Simulation summary

HSE gives orthorhombic Zr<sub>2</sub>TiCo<sub>2</sub>Si<sub>3</sub> (space group Cmc2<sub>1</sub>) (+2% biaxial (001) strain at constant perpendicular cell length) a theoretical band gap E<sub>g</sub> of 0.0 eV.

LDA gives rhombohedral Zr<sub>2</sub>IrRu<sub>3</sub> (space group R-3m) ((0001) plane strained biaxially by +1.5%) a theoretical band gap E<sub>g</sub> of 0.0 eV.

LDA gives monoclinic Ca<sub>2</sub>N<sub>2</sub>Br (space group C2/c) (+1% biaxial (010) strain at constant perpendicular cell length) a theoretical band gap E<sub>g</sub> of 0.0 eV.

r²SCAN predicts that CuGa4MnSe8 (space group R3m) (+4.5% biaxial strain in the (0001) plane) has a theoretical band gap E<sub>g</sub> of 0.0 eV.

BEEF-vdW gives Sr2Mg2ZnHg3Si4 (space group P1) (Cm order with 39% unlike pairs) a theoretical band gap E<sub>g</sub> of 0.0 eV.

GGA-PBEsol gives tetragonal Cs<sub>2</sub>HAuBr<sub>6</sub> (space group I4/mmm) a theoretical band gap E<sub>g</sub> of 1.2 eV.

GW (G0W0@r²SCAN) predicts that cubic Li<sub>4</sub>HF<sub>3</sub> (space group Pm-3m) has a theoretical band gap E<sub>g</sub> of 11.2 eV.

DD-RSH-CAM gives hexagonal tungsten diselenide (space group P-6m2) ((0001) plane strained biaxially by +3%) a theoretical band gap E<sub>g</sub> of 1.4 eV. As measured, unstrained WSe2 (2H) has a band gap of 1.2 eV (bulk).

optB88-vdW predicts that CdI2-type nickel dioxide (ε_[1-100] = -0.8%, uniaxial) (remark: doubtful: it relaxed to a cell whose proportions differ from the given one's by over 8%) has a theoretical band gap E<sub>g</sub> of 0.8 eV.

HSEsol predicts that monoclinic BaSrCdLaTe<sub>4</sub> (space group P2/m) has a theoretical band gap E<sub>g</sub> of 0.0 eV.

HSE12 gives tetragonal Au<sub>2</sub>NiSn (space group P4/nmm) (remark: doubtful: it relaxed to a cell whose proportions differ from the given one's by over 8%) a theoretical band gap E<sub>g</sub> of 0.0 eV.

MVS predicts that tetragonal Cu<sub>12</sub>Zn<sub>3</sub>Sn (space group P4/mmm) (at 8 GPa) has a theoretical band gap E<sub>g</sub> of 0.0 eV.

WC predicts that hexagonal MnNiGe (space group P6<sub>3</sub>/mmc) (moments alternating up-down-up-down) has a theoretical band gap E<sub>g</sub> of 0.0 eV.

HSE12s predicts that orthorhombic NbTa<sub>5</sub>Mo<sub>6</sub> (space group Immm) (at 9 GPa) has a theoretical band gap E<sub>g</sub> of 0.0 eV.

HSE predicts that tetragonal Sr<sub>4</sub>Au<sub>3</sub>Sb (space group I4/mmm) ((001) plane strained biaxially by +2%) has a theoretical band gap E<sub>g</sub> of 0.0 eV.

HSE predicts that orthorhombic RbNa<sub>5</sub>As<sub>2</sub> (space group Immm) has a theoretical band gap E<sub>g</sub> of 0.4 eV.

WC predicts that trigonal Ga<sub>6</sub>Al<sub>2</sub>Se<sub>5</sub>S<sub>3</sub> (space group P3m1) ((0001) plane strained biaxially by +3%) has a theoretical band gap E<sub>g</sub> of 0.7 eV.

B3LYP predicts that hexagonal K<sub>2</sub>NaBi (space group P6<sub>3</sub>/mmc) has a theoretical band gap E<sub>g</sub> of 0.9 eV.

HSE gives trigonal palladium ditelluride (space group P-3m1) ((10-10) plane strained biaxially by +3%) a theoretical band gap E<sub>g</sub> of 0.0 eV. When unstrained PdTe2 (P-3m1) is measured, the band gap is 0 eV (a metal, no gap).

GGA-PBEsol predicts that orthorhombic YZrNO<sub>2</sub> (space group I2<sub>1</sub>2<sub>1</sub>2<sub>1</sub>) (at 12 GPa) has a theoretical band gap E<sub>g</sub> of 2.3 eV.

r²SCAN+D3(BJ) gives monoclinic cesium diuranate (space group C2/m) ((001) plane strained biaxially by +2.25%) a theoretical band gap E<sub>g</sub> of 1.9 eV.

GLLB-SC gives triclinic BiSbSe<sub>4</sub> (space group P-1) a theoretical band gap E<sub>g</sub> of 1.4 eV.

HSE predicts that cubic chromium diarsenide (space group Pa-3) has a theoretical band gap E<sub>g</sub> of 0.0 eV.

HSE predicts that HgIn7 (space group Fm-3m) has a theoretical band gap E<sub>g</sub> of 0.0 eV.